YSc3AlN5 (space group Cm)
functional: DFT-PBEsol
cell length a: 10.52 Å
cell length b: 3.176 Å
cell length c: 7.781 Å
mass density: 4.701 g/cm3
⟨dNN⟩: 2.166 Å
average distance between Al and its 6 nearest neighbours: 2.178 Å

Co4NbTi (space group F-43m), neutral Ti on the Co site (Ti(Co)), 24-atom host supercell
functional: DFT-PBEsol
mean outward NN displacement Δr around the defect: 0.013 Å
maximum host-atom displacement Δr_max: 0.101 Å

CaFCl (space group P63/mmc), (11-20) surface, 7.8 Å film
functional: HSE06@PBE
calculated lowest direct band-gap energy E_dir: 6.848 eV

calcite LuBO3 (space group R-3c), Zn substituting for B, 16.7% Zn
functional: DFT-PBEsol
remark: doubtful
net spin magnetic moment per cell: 1 μ_B

AgS (space group C2/c)
functional: DFT-PBE
electronic DOS in a window of about ±0.2 eV centered on the Fermi energy: 0.361 states/eV per atom
mean Fermi speed: 5.937 10⁵ m/s

CuPt-ordered In0.5Ga0.5Sb (space group R3m), (11-20) surface plane, 8.9 Å thin film
functional: r²SCAN+D4
IP: 4.8 eV

Ge2SiC (space group R3m)
functional: GFN1-xTB (tight binding)
electronic DOS in a window of about ±0.4 eV centered on the Fermi energy: 0.135 states/eV per atom

delafossite YCuO2 (space group R-3m)
functional: r²SCAN+rVV10
calculated band-gap energy: 2.9 eV
lab value: YCuO2 (phase not stated): optical gap 3.5 eV

β-germanium(IV) nitride, (0001) surface plane, 7.8 Å thin film
functional: PBE0@PBE
E_vac − E_CBM: 4.6 eV

matlockite (PbFCl) (space group P4/nmm), (100) surface, 10.2 Å film
functional: HSE06@PBE
E_vac − E_CBM: 2.6 eV

ordered Ge0.5Sn0.25Si0.25O2 (space group Pmmm)
functional: SevenNet-0 (machine-learned potential)
arithmetic mean of the Voigt and Reuss shear moduli: 116.8 GPa
VRH Young's modulus: 297.6 GPa
maximum zone-centre vibrational frequency of the computational cell: 856.7 cm^-1
mixing energy relative to GeSiO4 and GeSnO4 in the Pmmm structure: 28.16 meV/atom

ordered W0.5Mo0.5SSe (space group Cm), two-dimensional structure, 5 monolayers
functional: DFT (LDA)
calculated band-gap energy: 0.9 eV
lab value: W0.5Mo0.5SSe (alloy, P63/mmc): optical gap 1.74 eV (nanostructure, UV-Vis absorbance)